First-principles data

PtNiGe2 (space group Pmn2_1) was studied in PBE, where its V/N equals 15.4 Å³ per atom.
Within PBE, Li2HfTa (space group Pmm2) is found to have a V/N of 19.2 Å³ per atom.
Within LDA, NbMoS4 (space group P-6m2) is found to have a V/N of 17.5 Å³ per atom.
TiGaAl2As4 (space group P-4m2) was studied in PET-OMat-S (machine-learned potential), where its V/N equals 24.0 Å³ per atom.
Within PBE, K2PtSeS (space group Pmmm) (1/1 superlattice) is found to have a V/N of 26.6 Å³ per atom.
Pb2Sn2SeSTe2 (space group Pm) (2/2 superlattice) was studied in MACE-MPA-0 (machine-learned potential), where its V/N equals 31.2 Å³ per atom.
Within SevenNet-0+D3(BJ) (machine-learned potential), BeBr2 (space group Ibam) is found to have a V/N of 26.3 Å³ per atom. As measured, it has a volume of 26.77 Å³/atom (diffraction).
Within LDA, CuGaO2 (space group P3m1) is found to have a V/N of 11.5 Å³ per atom. In experiments on CuGaO2 (R-3m), the volume is 11.32 Å³/atom (diffraction).
Within PET-OMat-S (machine-learned potential), HfZrPd2Sn2 (space group P-4m2) (2/2 superlattice) is found to have a V/N of 21.6 Å³ per atom.
Nb2Re (space group Fmmm) was studied in MACE-MPA-0 (machine-learned potential), where its V/N equals 17.0 Å³ per atom.
Within PET-OMat-S (machine-learned potential), HfTiCN (space group Pm) (2/2 superlattice) is found to have a V/N of 11.1 Å³ per atom.
Within PBE, K2SeBr3Cl3 (space group R-3m) (2 + 2 superlattice) is found to have a V/N of 31.9 Å³ per atom.
Within MACE-MPA-0+D3(BJ) (machine-learned potential), wurtzite AlAs is found to have a V/N of 22.9 Å³ per atom. In the lab, AlAs (F-43m) shows a volume of 22.67 Å³/atom (diffraction).
Within PBE, half-Heusler LaPtBi (space group F-43m) is found to have a V/N of 28.2 Å³ per atom.
Within PBEsol, RuRhCoNi (space group Pm) (1 + 1 superlattice) is found to have a V/N of 12.1 Å³ per atom.
Within PBE, CoPtCu2 (space group P4mm) is found to have a V/N of 12.8 Å³ per atom.